## WN [#186]
DFT-PBE results
bulk modulus K: 301 GPa
experimental value: WN (P-6m2): bulk modulus 342 GPa (powder, hydrostatic volume compression)

## rock-salt GeSe
DFT-PBE results
bulk modulus K: 57 GPa
experimental value: GeSe (Pnma): bulk modulus 37.9 GPa

## Mn2FeCo [#123]
MEAM (force field) results
bulk modulus K: 166 GPa

## LaN [#225], on the lattice of PrN
MACE-MPA-0 (machine-learned potential) results
bulk modulus K: 158 GPa
experimental value: LaN (rocksalt (B1), Fm-3m): bulk modulus 135 GPa (powder, 300 K, high-pressure XRD)